Simulation summary

Crystal; Space group; Case; Theory; Remark; Result; experiment
C14 Fe2Hf; P63/mmc, No. 194; at a pressure of 10 GPa; RPBE; -; "density of states within about 0.4 eV of the Fermi level 0.806 states/eV per atom; spin polarisation near the Fermi level -6.24 %; largest spin moment on one atom 1.756 μB"; -
ordered Cd0.5Zn0.5GeO2; P4mm, No. 99; at a pressure of 3 GPa; TPSS; -; density of states within about 0.4 eV of the Fermi level 0.086 states/eV per atom; -
SnGeSi2O8; C2/m; -; rigid-ion Morse (force field); -; volume 9.4 Å³ per atom; -
YInF6; P4/mmm; +1.5% biaxial strain in the (110) plane, other dimensions held; r2SCAN+SOC; -; "energy relative to the unstrained cell 4.930 meV/atom; mean in-plane stress, positive in tension 2.669 GPa"; -
BiCuLi2; Fm-3m, No. 225; -; PBEsol; -; "density 7.241 g/cm³; mean distance to the nearest neighbour 2.773 Å; lattice constant a 6.405 Å; mean distance from the Bi site to its 8 nearest neighbours 2.773 Å"; -
VSe2; -; ultrathin sheet, isotropic in-plane strain of -1%; PBEsol; -; work function 5.51 eV; -
ordered InTe0.375Se0.375S0.25; P3m1, No. 156; strained +4.5% in shear between [1-100] and [0001]; PBE+D3(BJ); -; "mean distance to the nearest neighbour 2.700 Å; shortest distance from S to its first shell of neighbours 2.588 Å; longest distance from S to its first shell of neighbours 2.595 Å"; -
ordered Ti0.5Hf0.5O2; Cmmm, No. 65; -; HSE06; -; calculated smallest direct gap 3.872 eV; -
TiWO5; Pm; +2% biaxial strain in the (001) plane; r2SCAN; -; "hole mass (harmonic mean over directions) 2.073 m_e; energy relative to the unstrained cell 13.63 meV/atom; mean in-plane stress, positive in tension 9.325 GPa"; -
Mn4SeTe3; P4mm; +0.5% biaxial strain in the (001) plane; r2SCAN+rVV10; -; largest spin moment on one atom 4.031 μB; -
GaInO3; Cm, No. 8; (100)-plane biaxial strain: +1.5%; PBE; -; calculated band gap 0.98 eV; unstrained GaInO3 (β-Ga2O3 type, C2/m): band gap 3.3 eV (approximate)
CdInS2Cl; P2/m; -; PBE; -; mean electron mass 0.20 electron masses; -
HfZrPbBaO6; Pmm2, No. 25; using the BaPbZrTiO6 cell parameters; LDA; -; calculated band gap 3.34 eV; -
PbGeSSe; R3m; -; MACE-MPA-0 (machine-learned potential); without LO-TO splitting; top optical phonon 192 cm⁻¹; -
Ti2PbCaO6; Imm2, No. 44; -; SevenNet-0 (machine-learned potential); without LO-TO splitting; top optical phonon 772 cm⁻¹; -
CoMnB2; Pmn21, No. 31; -; PBEsol; -; energy of formation -0.46 eV per atom; -
CuPtCoRu; P4mm, No. 99; -; SevenNet-0 (machine-learned potential); -; bulk modulus 221 GPa; -
Co5Mg2GeC2; P4/mbm, No. 127; -; PBE; -; net moment 0.00 μB per atom; -
WNb3S4Se4; -; ultrathin sheet; WC; -; density of states within about 0.2 eV of the Fermi level 0.608 states/eV per atom; -
WSe2; -; ultrathin sheet, isotropic in-plane strain of +2.4%; r2SCAN; -; work function 5.35 eV; -
Al3PAs2; I-4m2, No. 119; -; PET-OMat-S (machine-learned potential); -; bulk modulus 72 GPa; -
Ga2La; P6/mmm, No. 191; -; LDA; -; energy of formation -0.71 eV per atom; formation enthalpy -207 kJ/mol, or -0.7151 eV/atom (298.15 K, liquid gallium solution calorimetry)
1T'-TaTe2; C2/m, No. 12; uniaxially strained by -3% along [100]; PBE+D3(BJ); -; volume 24.8 Å³ per atom; unstrained TaTe2 (C2/m): volume 26.32 Å³/atom (diffraction)
Ga2NbScSb2; Amm2, No. 38; (001)-plane biaxial strain: +0.8%; PBEsol; -; volume 19.6 Å³ per atom; -